First-principles data

1. VMgO$_2$ (C2/m), +2% uniaxial deformation along [100]: GGA-PBEsol maximum zone-centre phonon frequency ω$_{max}$ of the modelled cell 554.6 cm-1, maximum local spin moment 2.217 μ_B, strain energy 2.628 meV/atom, longitudinal stress in uniaxial tension (+) or compression (−) 4.754 GPa
2. Hg$_2$Mn$_2$SeTe$_3$ (P3m1): r²SCAN (remark: not the ground state) lowest zone-center optical phonon frequency (negative if imaginary) 19.42 cm-1
3. CoIrMoW (Pmmm): SevenNet-l3i5 (machine-learned potential) formation energy -0.12 eV per atom
4. Nb$_2$Se$_3$Te (P$\bar{6}$m2): MS2 DOS near E$_F$ (about ±0.4 eV) 0.785 states/eV per atom
5. Au$_2$CuLa (I4/mmm): HSE (remark: doubtful: the cell is unstable against strain in DFT) C$_{11}$ 15.69 GPa, C$_{12}$ 141.1 GPa, C$_{13}$ 73.05 GPa, C$_{33}$ 84.25 GPa, C$_{44}$ -63.45 GPa
6. iron monoaluminide (Imma), +3% equibiaxial strain in (001), other strain components zero: HSE (remark: doubtful: it relaxed to a cell whose proportions differ from the given one's by over 8%) DOS near E$_F$ (about ±0.2 eV) 0.321 states/eV per atom, DOS spin polarization near E$_F$ -48.45 %, maximum local spin moment 2.922 μ_B, strain energy 18.43 meV/atom, mean in-plane stress σ$_∥$ (positive = tensile) 6.842 GPa [measured: unstrained FeAl (Pm-3m): ordered moment 0 μB (for Fe)]
7. RuNO$_2$F$_6$ (Cmmm), at 4.5 gigapascals: SevenNet-0+D3(BJ) (machine-learned potential) lowest zone-center optical phonon frequency (negative if imaginary) -54.04 cm-1
8. YAlO2S (P4mm): GGA-PBEsol (remark: without LO-TO splitting) highest optical phonon frequency at Γ 639 cm-1
9. Pb$_4$SSe$_2$Te (R3m), at 2 gigapascals: GGA-PBEsol (remark: without LO-TO splitting) highest optical phonon frequency at Γ 204 cm-1
10. Ni$_2$CdSi$_2$ (I4/mmm): r²SCAN DOS near E$_F$ (about ±0.2 eV) 0.466 states/eV per atom, intraband plasma frequency ω$_p$ (isotropic average) 5.531 eV, ħω_p,ab 5.636 eV, free-carrier plasma energy in the c direction 5.313 eV, (ρλ)_avg over directions 9.980 10⁻¹⁶ Ω m², ρ$_{0λ}$ within the basal plane 9.694 10⁻¹⁶ Ω m²
11. Ga$_2$MgSe$_2$Te$_2$ (C2): r2SCAN+D3(BJ) static ε$_r$ 9.6
12. SnPd (P6$_3$/mmc): GGA-PBEsol V/N 19.7 Å³/atom [measured: SnPd (Pnma): volume 18.74 Å³/atom (diffraction)]
13. AlLiCa (P$\bar{6}$2m): HSEsol theoretical VBM–CBM gap 0.00 eV
14. Ga$_3$CuAs$_2$Te$_2$ (P$\bar{4}$m2), biaxial ε$_∥$ = +0.5%, (110) plane: evGW0@r2SCAN theoretical VBM–CBM gap 0.69 eV
15. Al3P2As (C222): PET-OMat-S (machine-learned potential) V/N 21.7 Å³/atom
16. Si$_2$SnGe (Cc): LDA V/N 23.0 Å³/atom
17. ZnMg$_3$O$_4$ (Pm$\bar{3}$m), biaxial ε$_∥$ = +1%, (001) plane: LDA V/N 9.3 Å³/atom
18. PdPtRhZr (Pmmm): optB88-vdW DOS near E$_F$ (about ±0.2 eV) 0.806 states/eV per atom, mean carrier speed at the Fermi energy 3.228 10⁵ m/s
19. Ba2Mg2SeS3 (Pmm2), -1% uniaxial strain along [001]: HSE theoretical direct gap E$_g$,dir 3.131 eV
20. Cu$_3$NaO$_2$ (P$\bar{3}$m1): HSE (remark: doubtful: two programs disagree under PBEsol) formation energy -0.64 eV per atom
21. Sn4GeS5 (R-3m): GGA-PBEsol C$_{44}$ 56.34 GPa, ν (Hill average) 0.260, longitudinal wave speed c$_L$ in a polycrystal 4.631 km/s, v$_t$ (polycrystal) 2.638 km/s, Θ$_D$ (elastic) 308.3 K
22. FeCo$_2$ (C2/c), ε = +2.4% along [010], all other strain components zero: GGA-PBEsol average nearest-neighbour interatomic distance 2.435 Å, minimum first-shell distance around Co 2.434 Å, maximum first-shell bond length around cobalt 2.564 Å
23. BaMg5P4 (P-3m1), +2.25% uniaxial strain along [1-100], other dimensions held: vdW-DF2 strain energy 2.957 meV/atom, longitudinal stress in uniaxial tension (+) or compression (−) 1.821 GPa
24. GaI (C2/m): LDA (remark: without LO-TO splitting) highest optical phonon frequency at Γ 326 cm-1